Computed values

Li2NaInCl6 [R3]
functional: optB88-vdW
volume: 22.2 Å³/atom

ordered Cd0.25Zn0.75Se [P-4m2]
functional: PET-MAD-S 1.6 (machine-learned potential)
volume: 24.2 Å³/atom

CuAg2Sn [I4/mmm]
functional: HSE06 hybrid DFT
volume: 17.6 Å³/atom

ScBa2SbO6 [Fm-3m]
functional: DFT-LDA
volume: 13.3 Å³/atom

BaCaMo4O8 [Amm2], +1.2% uniaxial strain along [001]
functional: r2SCAN meta-GGA
volume: 11.9 Å³/atom

GeBi2Te4 [R-3m]
functional: r2SCAN+rVV10
volume: 32.5 Å³/atom
lab value: volume = 29.61 Å³/atom (diffraction)

AuV [P2/m]
functional: r2SCAN meta-GGA
volume: 15.1 Å³/atom

ordered SiTe0.5S1.5 [C2]
functional: DFT-LDA
volume: 23.7 Å³/atom

Ti3HfSi2C6 [P3m1], +1.5% biaxial strain in the (0001) plane
functional: r2SCAN meta-GGA
volume: 12.9 Å³/atom

Tl2CaSiSe4 [I-42m]
functional: PBE0-1/3
volume: 28.5 Å³/atom

ZrAg2Cl6 [R-3]
functional: r2SCAN+rVV10
volume: 24.1 Å³/atom

Al2InLi3Se6 [I-4]
functional: GGA-PBEsol
volume: 23.8 Å³/atom

Mn2Fe4Al5Sn [Imm2]
functional: MACE-MPA-0 (machine-learned potential)
volume: 15.7 Å³/atom

Ga5N3As2 [R3m]
functional: GGA-PBEsol
volume: 15.4 Å³/atom

SnCdAsSb [I212121]
functional: r2SCAN meta-GGA
volume: 31.6 Å³/atom

Sb4Se4TeS [P2/m]
functional: SCAN+rVV10
volume: 27.6 Å³/atom